HISS predicts that Na2MoO2Te2 (space group C2/c) has a volume per atom of 28 Å3/atom.
BEEF-vdW gives trigonal Al2TaC3 (space group P-3m1) (biaxially strained by +2% in the (10-10) plane) a volume per atom of 11 Å3/atom.
HSE06 gives tetragonal BaMnGa2Ge (space group P4/mmm) a volume per atom of 20 Å3/atom.
HISS gives monoclinic Sr2In2O2Te3 (space group C2/m) a volume per atom of 26 Å3/atom.
PET-MAD-S 1.6 (machine-learned potential) gives hexagonal WC (space group P-6m2) a volume per atom of 11 Å3/atom. In experiments on it, the volume is 10.38 Å³/atom (diffraction).
r2SCAN gives ScAg3As2O8 (space group C2/m) (+1% uniaxial strain along [010]) a volume per atom of 13 Å3/atom.
PBEsol gives tetragonal Ta5Cu (space group P4/mmm) a volume per atom of 17 Å3/atom.
rVV10 predicts that rhombohedral La2Te2S (space group R-3m) has a volume per atom of 36 Å3/atom.
PET-OMAD-S (machine-learned potential) predicts that La3YSe4 (space group Pm-3m) has a volume per atom of 26 Å3/atom.
OFR2 gives tetragonal Cu4Si (space group I4/m) a volume per atom of 11 Å3/atom.
PBEsol+U predicts that tetragonal LiZnSbO4 (space group I-4) has a volume per atom of 14 Å3/atom.
PET-MAD-S 1.6 (machine-learned potential) gives BaZnAl3 (space group I-4m2) a volume per atom of 23 Å3/atom.
PBEsol predicts that monoclinic Cd2MgSeTe2 (space group Cm) has a volume per atom of 32 Å3/atom.
BEEF-vdW gives tetragonal LaAgIn3 (space group I4mm) a volume per atom of 27 Å3/atom.
PET-MAD-S 1.6+D3(BJ) (machine-learned potential) gives BeSe (space group P4/nmm) a volume per atom of 18 Å3/atom.
PET-OMAD-S+D3(BJ) (machine-learned potential) predicts that orthorhombic SrLu2O4 (space group Cmcm) has a volume per atom of 14 Å3/atom.